Compound, Symmetry, Theory, V/N [Å³/atom], measured
Ni₈HgCdZn₅Al₂, I4mm, r²SCAN, 12.6, -
intermetallic ScSn, Cmcm, r²SCAN, 23.7, -
Zr4Mn3Fe3Co2, P-6m2, r²SCAN, 15.5, -
intermetallic Ti₇RuRh₅Hg₂, I4mm, r²SCAN, 15.7, -
Mg₄(CN₂)N₂, P2₁2₁2₁, HSE, 11.6, -
Ba₂NiPtO₆ (barium nickel platinum oxide), R3̄m, r2SCAN+U, 13.7, -
Ti₇CdB₁₂Sb, P3m1, r²SCAN, 10.2, -
NbVO₅ (niobium vanadium oxide), Pmn2₁, r2SCAN+rVV10, 13.0, -
LiZn₂AlO₄ (lithium zinc aluminum oxide), Pmn2₁, HSE, 11.0, -
Co₆NbTe₄ (cobalt niobium telluride), P4/mmm, r²SCAN, 19.7, -
Fe₂Si (diiron silicide), P3̄m1, r²SCAN, 10.6, -
RbLa₇Al₄Si₄As₂Te₂, R3̄m, r2SCAN+rVV10, 27.2, -
Ca2La3Ge3, P63/mcm, GGA-PBEsol, 28.2, -
Ag4PbMg13In2Te20, P1, r2SCAN+rVV10, 33.1, -
CrO2, Pbca, r²SCAN, 9.8, CrO2 (P42/mnm): volume 9.50 Å³/atom (diffraction)
Zr₇W₁₆SbO₆₄, R3, r²SCAN, 17.6, -
Mg₂Al₂S₅ (magnesium aluminum sulfide), P3̄m1, HSE, 20.9, -
Cd₄Se₃S, P4̄3m, r²SCAN, 27.9, -
CaPb(BO3)2, R-3, r²SCAN, 11.7, -
Ba₁₆CuAl₆NbSb₈S₄₀, P1, HSEsol, 26.3, -
intermetallic EuCo₅, Pnma, r²SCAN, 14.9, -
intermetallic Mn₄AlBi₄, I4/m, r²SCAN, 23.5, -
TaNbO₄ (tantalum niobium oxide), P2₁, r²SCAN, 11.7, -
CaBiO2Cl, I4mm, r2SCAN+rVV10, 18.2, -
Ba₃IF₅, P4/nmm, r²SCAN, 23.4, -
Hf3Ru2Tl2, I4/mmm, r²SCAN, 20.1, -
Tb4Al13, Im-3m, r²SCAN, 19.5, -
Ta13W6Pb, I4/mmm, r2SCAN+rVV10, 17.7, -
MnN, P63/mmc, r²SCAN, 9.2, -
TiFeRuSi (titanium iron ruthenium silicide), F4̄3m, r²SCAN, 12.3, -
HoAl3, R-3m, r²SCAN, 18.9, -
Ti2Ta2Re2AgIn, Pmma, r²SCAN, 17.2, -